| Compound | Space group | System | Method | Remark | Result | expt. |
|---|---|---|---|---|---|---|
| Ti2Mo2CN | I-4m2 | - | PET-OMAD-S (machine-learned potential) | - | shear modulus (Hill average) 88.59 GPa; Young's modulus (Hill average) 229.3 GPa; elastic constant C11 417.4 GPa; elastic constant C12 130.2 GPa; elastic constant C13 136.8 GPa; elastic constant C33 178.9 GPa | - |
| CdZnS2 | R3m | (11-20) surface, 6.0 Å film | WC | - | ionization energy 5.84 eV | - |
| Cd2ZnS2Se | Imm2 | (010) facet, 18.2 Å thick film | HSE06@PBE | - | calculated band gap 2.25 eV | - |
| wurtzite boron phosphide | P63mc | neutral boron vacancy, P-rich environment, 36 atoms per supercell | SevenNet-l3i5 (machine-learned potential) | - | formation energy 1.65 eV | - |
| Sc2MnGeTe5 | P3m1 | neutral manganese vacancy, vs. pure elements, 36 atoms/cell | SevenNet-l3i5 (machine-learned potential) | doubtful: it includes the strain energy of another functional's geometry | formation energy -0.51 eV | - |
| Fe2P-type Pt2Ge | P-62m | (10-10) facet, 17.6 Å thick film | PBEsol | - | density of states within about 0.2 eV of the Fermi level 0.272 states/eV per atom | - |
| GaAl3PAs3 | Cm | (010) facet, 4.0 Å thick film | PBE | - | surface energy 0.56 J/m² | - |
| GaAl2 | C2/m | (001) surface, 9.4 Å film | PBE | - | mean distance to the nearest neighbour 2.843 Å; distance between the film's outermost nuclei 7.236 Å; shortest distance between two atoms 2.794 Å | - |
| VSnS4 | C2/m | - | LDA | doubtful: it includes the strain energy of another functional's geometry | formation energy -0.67 eV per atom | - |
| Cd5MgS5Se | P31m | (10-10) facet, 12.4 Å thick film | CHGNet 0.3.0 (machine-learned potential) | - | surface energy 0.20 J/m² | - |
| AlAs (aluminum arsenide) | - | (110) facet, 22.3 Å thick film | revTPSS | doubtful: it includes the strain energy of another functional's geometry | surface energy 0.76 J/m² | - |
| B1 hafnium monocarbide | - | substitutional niobium on the hafnium site, 25% Nb doping | LDA | doubtful | density of states within about 0.4 eV of the Fermi level 0.219 states/eV per atom | - |
| Ta2AsP | Imm2 | (100) surface, 10.1 Å film | PBEsol | - | work function 4.73 eV | - |
| AgInTe2 (silver indium telluride) | R-3m | - | r2SCAN | - | density of states within about 0.4 eV of the Fermi level 0.427 states/eV per atom | - |
| α-germanium monoselenide | Pnma | two-dimensional crystal, 3L | rev-vdW-DF2 | doubtful | cleavage energy 0.46 J/m² | - |
| RbO3Cl | R3m | (11-20) facet, 12.1 Å thick film | PBE+D3(BJ) | - | ionization energy 6.34 eV | - |
| MgCd5Se6 | P3m1 | neutral cadmium vacancy (site 1 of 5), periodic cell with 48 atoms | PBEsol | doubtful: the moment doesn't fit the electron count, so bands are partly filled on this k-mesh | calculated widest gap near the Fermi level 0.693 eV; calculated gap between filled and empty levels 0.000 eV | - |
| L10 NiZn | P4/mmm | - | PBE | - | volume 12.1 Å³ per atom | volume 12.19 Å³/atom (diffraction) |
| Si3P4 | I-43d | neutral phosphorus on the silicon site, Si-rich environment, 28 atoms per supercell | MACE-MPA-0 (machine-learned potential) | - | formation energy 0.83 eV | - |
| RuRhAl2 | Pm | neutral rhodium vacancy (site 1 of 3), periodic cell with 24 atoms | PBEsol | doubtful | density of states within about 0.4 eV of the Fermi level 0.368 states/eV per atom | - |
| TiVS4 | P-3m1 | neutral vanadium vacancy, biaxially strained by -2.4% in the (0001) plane, supercell of 24 atoms, pure-element chemical potentials | PET-MAD-S 1.6 (machine-learned potential) | doubtful: it includes the strain energy of another functional's geometry | formation energy 5.27 eV | - |
| GaSb (gallium antimonide) | - | (110) surface slab, ~9 Å thick, outermost Sb replaced by As | HSE06@PBE | - | calculated band gap 1.13 eV | - |
| Ga3AlO6 | R3 | - | TPSS | doubtful: it includes the strain energy of another functional's geometry | formation energy -2.21 eV per atom | - |
| HfSSe | P3m1 | two-dimensional crystal, 3L | PBE0@PBE | doubtful: the k-mesh, or the interpolation on it, may be too coarse | electron affinity 4.39 eV | - |